Calculated properties

| Formula | Symmetry | Method | Result | measured |
|---|---|---|---|---|
| Zr5Os | C2/m | DFT-r2SCAN | ratio of the two largest principal plasma energies (smaller/larger) 0.74; flat-surface solar absorptance 40 %; visible light transmittance of a film 200 nm thick 0.00 %; LSPR quality factor −ε′/ε″ (λ = 555 nm) 0.00; R at 555 nm 53 %; polarization contrast in reflectance at 555 nm 3 points | - |
| B2 ScCu | Pm-3m | r²SCAN+rVV10 | cell volume per atom 16.8 A^3/atom | volume 17.26 Å³/atom (diffraction) |